ScAu2 [I4/mmm, no. 139]
functional: Eliashberg theory (on r²SCAN's linear response, with PBEsol's spin-orbit correction)
γ (r2SCAN, with SOC correction if any): 2.82 mJ/(mol K²)
r2SCAN superconducting critical temperature from the anisotropic Eliashberg equations with any spin–orbit coupling (SOC) correction applied: 0.0 K
r2SCAN electron-phonon coupling constant λ including any spin-orbit correction: 0.19
T_c (iso. Eliashberg, r2SCAN, incl. any SOC correction): 0.0 K
λ⟨ω²⟩: 50.8 meV²
logarithmic average phonon frequency ω_log in r2SCAN, including any spin-orbit correction: 11.3 meV

HfNb2C2 (103) surface [Immm, no. 71]
functional: r2SCAN meta-GGA
E_surf: 2.19 J/m²

NaCuSe2 [Pnnm, no. 58]
functional: r²SCAN+rVV10
mass density: 4.61 g/cm^3
energy above the convex hull of competing phases: 17 meV atom⁻¹
cohesive energy (E_coh): 3.25 eV atom⁻¹

MnB4 [Pnnm, no. 58], gap: HSE06, wavelength: 365, period: 100, width: 30, height: 150
functional: an index that was given by hand
remark: with an index that was given by hand
extinction ratio of the wire grid at 365 nm: 32.3 dB
WGP transmission T (λ = 365 nm): 64 %
n (film, λ = 365 nm): 3.30
optical constant k of the film at 365 nm: 1.97

MgMnTe2 [I-42d, no. 122], temperature: 300
functional: Boltzmann equation in r²SCAN
average relative linewidth ⟨Γ/ω⟩ at 300 K from the r2SCAN phonon Boltzmann equation: 0.97 %
relative coherence contribution to the lattice thermal conductivity at 300 K (BTE, r2SCAN): 1.60 %

Y2CdN [Cmcm, no. 63]
functional: r2SCAN meta-GGA
mass density: 6.26 g/cm^3
energy above the convex hull of competing phases: 65 meV atom⁻¹
cohesive energy (E_coh): 4.64 eV atom⁻¹
Fermi-level density of states: 0.45 per eV per atom

Rb2HgSnTe4 [I-42m, no. 121]
functional: HSE06 hybrid DFT
lattice thermal conductivity along the most conductive direction at 300 K from the Boltzmann transport equation with HSE06: 0.89 W/mK

Ba3MgTl [Cmcm, no. 63]
functional: r²SCAN+rVV10
mass density: 4.87 g/cm^3
energy above the convex hull of competing phases: 23 meV atom⁻¹
cohesive energy (E_coh): 2.43 eV atom⁻¹
Fermi-level density of states: 0.65 per eV per atom

HoFe2B2 (103) surface [I4/mmm, no. 139]
functional: r2SCAN meta-GGA
E_surf: 2.07 J/m²

Co3Ni [P63/mmc, no. 194]
functional: r2SCAN meta-GGA
mass density: 9.22 g/cm^3
energy above the convex hull of competing phases: -6 meV atom⁻¹
cohesive energy (E_coh): 4.73 eV atom⁻¹
Fermi-level density of states: 0.50 per eV per atom

HgP4 [P-3m1]
functional: r²SCAN+D4
mass density: 4.82 g/cm^3
energy above the convex hull of competing phases: 43 meV atom⁻¹

RaGe6N8 [Imm2, no. 44]
functional: r2SCAN meta-GGA
mass density: 6.11 g/cm^3
energy above the convex hull of competing phases: -46 meV atom⁻¹
cohesive energy (E_coh): 4.55 eV atom⁻¹

V8Ru [R-3, no. 148]
functional: r2SCAN meta-GGA
remark: the magnetic order is undecided
maximum local magnetic moment: 0.20 μB
μ_0M: 0.06 T
absolute value of the spin polarization at E_F: 9 %

NiAs-type AlP [P63/mmc]
functional: HSE06 hybrid DFT
net spin moment: 0.00 Bohr magnetons per atom

Fe3NiP2 [Pmc21, no. 26]
functional: r2SCAN meta-GGA
formation energy from the elements: -0.32 eV atom⁻¹

Sm3AuO6 [P-1, no. 2]
functional: r²SCANh
V/N: 14.4 Å³ per atom
experiment: volume = 14.46 Å³/atom (diffraction)